DFT results

Within r²SCAN+U, barium monoferrite (P6_322) is found to have a formation energy of -2.14 eV per atom.
YRh2Sn (Fm-3m) was studied in r2SCAN, where its formation energy equals -0.81 eV per atom.
Experimentally, BiTeCl (P63mc) has a band gap of 0.7 eV (polar hexagonal layered, optical spectroscopy). Within HSE06+D3, bismuth tellurochloride (P6_3mc) is found to have a calculated band-gap energy of 1.72 eV.
In3AlN4 (Pmn2_1) was studied in r2SCAN, where its formation energy equals -0.47 eV per atom.
lutetium oxyhydroxide (Pmn2_1) was studied in r²SCAN+D4, at 300 K with vibrations, where its r2SCAN volume at 300 K including vibrational effects equals 10.84 Å³/atom.
Within r2SCAN, HfOsBe (P-62m) is found to have a V/N of 15.1 Å³/atom.
Within r2SCAN, Cs2TlBiF6 (Fm-3m) is found to have a formation energy of -2.61 eV per atom.
As measured, P4N4Cl8 (Pnma) has a density of 1.98 g/cm³ (cyclic trimer). Within r²SCAN+rVV10, P4N4Cl8 (I-4) is found to have a ρ of 2.23 g/cc, an energy relative to the most stable decomposition products of 10 meV atom⁻¹ and a cohesive energy of the solid of 3.51 eV per atom.